Simulation summary

- orthorhombic Ag2SO4 in Fddd: SevenNet-l3i5 (machine-learned potential) atomic volume 14.5 Å³ per atom [experimental value: volume = 13.40 Å³/atom (diffraction)]
- ZrSnSe2Te2 in P2/m, no. 10: PBE+D3(BJ) atomic volume 28.6 Å³ per atom
- cubic diamond (C): DFT (r2SCAN) atomic volume 5.6 Å³ per atom [experimental value: volume = 5.67 Å³/atom (323 K, diffraction)]
- CsFe2SiAs in I4mm, no. 107: MACE-MPA-0 (machine-learned potential) atomic volume 22.5 Å³ per atom
- HfSnS4 in P2/m, no. 10: r²SCAN+D3(BJ) atomic volume 22.8 Å³ per atom
- Sr2ZrO4 in Pbam: SevenNet-l3i5 (machine-learned potential) atomic volume 15.4 Å³ per atom
- AlGa3N4 in P-43m: PET-OMat-S (machine-learned potential) atomic volume 11.5 Å³ per atom
- AgSnTeSe in R3m, no. 160: MACE-MPA-0 (machine-learned potential) atomic volume 26.1 Å³ per atom
- Ni2GeSi in P2_1/m, no. 11: DFT-PBEsol atomic volume 12.5 Å³ per atom
- InAlN2 in R-3m: PET-OMat-S (machine-learned potential) atomic volume 10.7 Å³ per atom
- EuAg4Au in Cmmm: DFT-PBEsol atomic volume 20.3 Å³ per atom
- orthorhombic LaScO3: DFT-PBE atomic volume 13.6 Å³ per atom [experimental value: volume = 13.31 Å³/atom (diffraction)]
- HfSn in R-3m, no. 166: PET-MAD-S 1.6 (machine-learned potential) atomic volume 22.1 Å³ per atom [experimental value: HfSn (P213): volume = 21.88 Å³/atom (diffraction)]
- PtPd2Ni in R3m, no. 160: DFT-PBEsol atomic volume 13.8 Å³ per atom
- BaSrHfZrO6 in Cm, no. 8: DFT-PBEsol atomic volume 14.0 Å³ per atom
- Ca3P2O8 in R-3m, no. 166: DFT (r2SCAN) atomic volume 11.4 Å³ per atom [experimental value: volume = 11.42 Å³/atom (diffraction)]